At the PBE0 level, tin hexathiohypodiphosphate (Pc) (geometry optimized with r2SCAN) (remark: it relaxed far from the starting structure) shows a theoretical smallest direct gap of 3.57 eV.
According to B3LYP, monticellite (CaMgSiO4) (Pnma) has a theoretical smallest direct gap of 6.78 eV.
According to PBE0, Mo<sub>3</sub>Fe<sub>2</sub>O<sub>8</sub> (P6<sub>3</sub>mc) has a theoretical smallest direct gap of 2.86 eV. As measured, Mo3Fe2O8 (P63mc) has a band gap of 1.0 eV (polar hexagonal A2Mo3O8 (kamiokite type), single crystal, optical transmittance).
According to HSE06+D3, BSb (F-43m) has a theoretical smallest direct gap of 3.75 eV.
At the PBE0 level, lead(II) chromate (P2<sub>1</sub>/c) (geometry optimized with r2SCAN) shows a theoretical smallest direct gap of 3.65 eV. When it is measured, the band gap is 2.3 eV.
At the optB88-vdW level, tetragonal bismuth(III) oxybromide (P4/nmm) shows a theoretical smallest direct gap of 2.30 eV. As measured, BiOBr (P4/nmm) has a smallest direct gap of 3.0 eV (293 K, optical absorption).
At the HSE06 level, monoclinic cerous phosphate shows a theoretical smallest direct gap of 4.64 eV.
At the r²SCAN0 level, strontium gallium sulfide (Fddd) shows a theoretical smallest direct gap of 4.94 eV.
According to r²SCAN0, Ca2MgSi2O7 (P-421m) has a theoretical smallest direct gap of 7.96 eV.
According to r²SCANh, marcasite-type ruthenium diarsenide (Pnnm) has a theoretical smallest direct gap of 1.51 eV.
According to HSE06, SnBaS<sub>2</sub> (P2<sub>1</sub>/c) has a theoretical smallest direct gap of 2.32 eV. Experiment gives it a band gap of 2.4 eV (monoclinic).
According to vdW-DF3-opt2, VNa<sub>3</sub>B<sub>6</sub>O<sub>13</sub> (P2<sub>1</sub>2<sub>1</sub>2<sub>1</sub>) has a theoretical smallest direct gap of 3.38 eV.
According to B3LYP, cubic lutetium sesquioxide has a theoretical smallest direct gap of 5.63 eV. Experiment gives Lu2O3 (Ia-3) a band gap of 5.5 eV (optical edge).
According to G₀W₀@r²SCAN, forsterite (dimagnesium silicate) (Pnma) (geometry optimized with r2SCAN) has a theoretical smallest direct gap of 8.39 eV. In the lab, Mg2SiO4 (Pnma) shows a band gap of 8.7 eV (forsterite, 300 K, normal-incidence specular reflectance).
At the HISS level, BaV2O6·H2O (P212121) (on the r2SCAN structure) shows a theoretical smallest direct gap of 5.49 eV.
At the r2SCAN level, Na<sub>2</sub>Zn<sub>3</sub>Se<sub>4</sub>O<sub>12</sub> (C2/c) shows a theoretical smallest direct gap of 4.20 eV.
At the G₀W₀@r²SCAN level, Zn<sub>2</sub>CaP<sub>2</sub> (P-3m1) (geometry optimized with r2SCAN) shows a theoretical smallest direct gap of 2.04 eV.
According to HSE06 with spin-orbit coupling, Cs2MgSn3Se8 (P212121) (on the r2SCAN+rVV10 structure) has a theoretical smallest direct gap of 2.07 eV. As measured, it has a band gap of 1.92 eV (orthorhombic).
At the HSE06 level, spinel V<sub>2</sub>MnO<sub>4</sub> shows a theoretical smallest direct gap of 2.67 eV.
According to G₀W₀@HSE06, Nd4InSbS9 (P43212) (at the r²SCAN equilibrium geometry) (remark: 4f levels left out) has a theoretical smallest direct gap of 3.72 eV.
At the r²SCANh level, Tl3TaS4 (I-43m) shows a theoretical smallest direct gap of 3.48 eV. Experiment gives it an optical gap of 2.6 eV (optical transmittance edge).
At the vdW-DF-cx level, SiP2O7 (Pa-3) shows a theoretical smallest direct gap of 5.74 eV.
According to PBE+D3, Ba<sub>3</sub>GeS<sub>5</sub> (Pnma) has a theoretical smallest direct gap of 2.15 eV. Measurements on Ba3GeS5 (Pnma) find a band gap of 3.0 eV (orthorhombic, single crystal).
At the DD-r²SCANH with spin-orbit coupling level, Ruddlesden–Popper Ti<sub>2</sub>Sr<sub>3</sub>O<sub>7</sub> (geometry optimized with r2SCAN) shows a theoretical smallest direct gap of 4.35 eV.
At the PBE0 level, lithium gadolinium tetrafluoride (I4<sub>1</sub>/a) shows a theoretical smallest direct gap of 10.76 eV.
According to B3LYP, barium nickel tantalate (P-3m1) has a theoretical smallest direct gap of 5.30 eV.
According to PBEsol, magnesium gallium sulfide (C2/c) has a theoretical smallest direct gap of 2.04 eV.
According to DD-RSH-CAM with spin-orbit coupling, cubic strontium difluoride (Fm-3m) (geometry optimized with r2SCAN) has a theoretical smallest direct gap of 13.06 eV.
At the r2SCAN level, arsenous iodide (R-3) shows a theoretical smallest direct gap of 2.52 eV.
According to rev-vdW-DF2, KInTe<sub>2</sub>O<sub>6</sub> (Pnma) has a theoretical smallest direct gap of 2.80 eV.
At the PBE0 level, double perovskite AgTlCs<sub>2</sub>Br<sub>6</sub> shows a theoretical smallest direct gap of 0.78 eV. When it is measured, the band gap is 0.95 eV.
At the HSEsol level, chalcopyrite silver thioaluminate (I-42d) shows a theoretical smallest direct gap of 3.08 eV. Measurements on it find a band gap of 3.13 eV (single crystal, room-temperature gap).